Calculated properties

Compound; Symmetry; System; measured; Theory; Remark; Highest zone-center phonon frequency [cm-1]
monoclinic ordered In0.375Al0.625Sb; Cm; -; -; PET-OMat-S (machine-learned potential); without LO-TO splitting; 307
rhombohedral ordered Mg0.5Zn0.5O; R-3m; +2% uniaxial strain parallel to [1-100]; -; PBE; without LO-TO splitting; 514
monoclinic AuB3Sb3; Pm; -; -; PET-MAD-S 1.6 (machine-learned potential); without LO-TO splitting; 1000
trigonal ordered Mg0.5Zn0.5Te; P3m1; -; -; r²SCAN; without LO-TO splitting; 262
ZrTaNb2N4; P4/mmm; -; -; SevenNet-0 (machine-learned potential); without LO-TO splitting; 652
Ca2In3As3; P4mm; -; -; PBEsol; without LO-TO splitting; 213
orthorhombic CaSbBr; Fmmm; -; -; SevenNet-0 (machine-learned potential); without LO-TO splitting; 169
tetragonal HfAg; P4/nmm; -; -; LDA; without LO-TO splitting; 175
orthorhombic GeTiO4; Cmmm; -; -; PBE; without LO-TO splitting; 772
orthorhombic BiPb2TaO6; Amm2; -; -; PBE; without LO-TO splitting; 796
2H-WSe2; P63/mmc; -1.5% uniaxial strain along [0001]; unstrained WSe2 (P63/mmc): highest zone-centre phonon = 310 cm⁻¹ (resonant Raman scattering); PBE+D3(BJ); without LO-TO splitting; 307
hexagonal InAlO3; P63/mmc; -; -; PBEsol; without LO-TO splitting; 760
HfCoSi; F-43m; -; -; PBE; without LO-TO splitting; 255
trigonal AuNiPdSn; P3m1; -; -; SevenNet-l3i5 (machine-learned potential); without LO-TO splitting; 233
tetragonal AuCu2AsS4; P-42m; -; -; WC; without LO-TO splitting; 322
orthorhombic InAl2As2Sb; Imm2; -; -; PET-OMAD-S (machine-learned potential); without LO-TO splitting; 339
ordered W0.5Mo0.5Te2; -; two-dimensional (2D) nanosheet; -; PBE; without LO-TO splitting; 273
Cd3ZnS4; P-43m; +1% biaxial strain in the (001) plane, other dimensions held; -; Stillinger-Weber (force field); without LO-TO splitting; 411
cubic MgAg2In; Fm-3m; -; -; PBE; without LO-TO splitting; 188
tetragonal BaCaTi2O6; I-42m; -; -; LDA; without LO-TO splitting; 799
L10 AuAg; P4/mmm; -; -; SevenNet-l3i5 (machine-learned potential); without LO-TO splitting; 149
tetragonal ordered Cd0.5Hg0.5I2; P-4m2; (001) biaxial strain, ε_∥ = -2.25%, ε_⊥ = 0; -; PBE+D3; without LO-TO splitting; 172
tetragonal HfZrGe2O8; I-4; -; -; SevenNet-0+D3(BJ) (machine-learned potential); without LO-TO splitting; 740
orthorhombic ordered Si0.125Ge0.875; Pmm2; -; -; PBEsol; without LO-TO splitting; 385